Simulation summary

According to LDA, an antimony-on-tellurium substitution (Sb_Te) in WMo3Se6Te2 in No. 25 (1/4 substitution) (remark: doubtful) has a net spin moment of the cell of 0.002 μB and a largest spin moment on one atom of 0.000 μB.
According to r2SCAN+SOC, a neutral vacancy on the zirconium sublattice (V_Zr) (7-fold site) in Zr5Pb3Te in No. 193 (cell size N_atoms = 36) has a density of states within about 0.4 eV of the Fermi level of 0.517 states/eV per atom.
According to LDA, the (010) surface of IrB (iridium monoboride) in No. 62 (thickness t = 7.6 Å) (remark: doubtful: it includes the strain energy of another functional's geometry) has a surface energy of 2.76 J/m².
According to r2SCAN+D4, LaCu4P3 in No. 123 has a density of states within about 0.4 eV of the Fermi level of 0.340 states/eV per atom.
According to PBEsol, a niobium-on-rhenium substitution (Nb_Re) (site 1 of 2) in Re3MoO12 in No. 47 (1/6 substitution) (remark: doubtful) has a substitution energy of -3.15 eV.
According to r2SCAN, As substituting for O in YVO4 in I41/amd (1 in 24) has a theoretical widest gap near the Fermi level of 0.855 eV and a theoretical gap between filled and empty levels of 0.606 eV. In the lab, YVO4 (I41/amd) shows an optical gap of 3.78 eV (at an unstated temperature, by optical absorption, on a single crystal).
According to PBEsol, a (010)-oriented TiNb2Mo3 surface in No. 38 (thickness t = 4.6 Å) has a surface energy of 2.64 J/m².
At the rev-vdW-DF2 level, a (100)-oriented Rh3Ga surface in No. 59 (thickness t = 8.7 Å) shows a theoretical band gap of 0.00 eV.
According to r2SCAN, Pd4NiAl5 in No. 123 has a density of states within about 0.4 eV of the Fermi level of 0.328 states/eV per atom.
At the HSE06 level, TaWCr2 in No. 123 shows a formation energy of 0.43 eV per atom.
According to optB88-vdW, a (10-11)-oriented Na2Li2PbSb2 surface in No. 166 (thickness t = 8.4 Å) (remark: doubtful: it includes the strain energy of another functional's geometry) has a surface energy of 0.62 J/m².
According to LAK, GeSiC3 in No. 8 has a density of states within about 0.4 eV of the Fermi level of 0.119 states/eV per atom.
At the PBEsol level, a (100)-oriented In4GaAs4Sb surface in No. 119 (thickness t = 4.3 Å) shows a surface energy of 0.44 J/m².
At the PBEsol level, a (111)-oriented CmPd3 surface in No. 221 (thickness t = 4.7 Å) (remark: not the ground state) shows a theoretical band gap of 0.00 eV.
At the HSE06 level, a neutral vacancy on the hafnium sublattice (V_Hf) in HfZrO4 (HZO) in No. 109 (24-atom supercell, elemental reference states) shows a formation energy of 17.05 eV.
At the HSE06 level, a neutral Sb vacancy (site 4 of 5) in Al7As2Sb5 in P1 (42-atom cell) (remark: doubtful) shows a net spin moment of the cell of 0.500 μB and a largest spin moment on one atom of 0.033 μB.
According to r2SCAN, a (10-10)-oriented Ti3MoAl2 surface in No. 164 (thickness t = 3.9 Å) has a work function of 4.02 eV.
At the LDA level, ScPd6PbGe in No. 174 shows a theoretical band gap of 0.00 eV.
At the TASK level, a (110)-oriented Cs2NbBr2I4 surface in No. 12 (thickness t = 13.6 Å) shows an electron affinity of 3.60 eV.
According to r2SCAN+D3(BJ), a neutral Ga-on-In antisite (site 6 of 7) in In7GaSe6S2 in P1 (32-atom cell) has a theoretical widest gap near the Fermi level of 0.859 eV and a theoretical gap between filled and empty levels of 0.859 eV.
At the MVS level, a neutral Ti vacancy (site 1 of 2) in Ti4SnBiN2 in P-6m2 (32-atom cell) shows a density of states within about 0.4 eV of the Fermi level of 0.601 states/eV per atom.
According to r2SCAN+rVV10, Zn substituting for Cu in chalcopyrite CuGaSe2 in I-42d (1 in 10) (remark: doubtful: it includes the strain energy of another functional's geometry) has a substitution energy of 0.60 eV.
According to LDA, a manganese-on-copper substitution (Mn_Cu) in theta-Al2Cu in No. 140 (25% Mn substitution) has a density of states within about 0.4 eV of the Fermi level of 0.509 states/eV per atom, a spin polarisation near the Fermi level of -5.25 %, a net spin moment of the cell of 1.034 μB and a largest spin moment on one atom of 0.944 μB.
According to M05-2X, a tin-on-antimony substitution (Sn_Sb) in Cs2Ba3Cu2Sb2S10 in No. 2 (1/4 substitution) (remark: doubtful) has a theoretical widest gap near the Fermi level of 2.602 eV and a theoretical gap between filled and empty levels of 2.602 eV.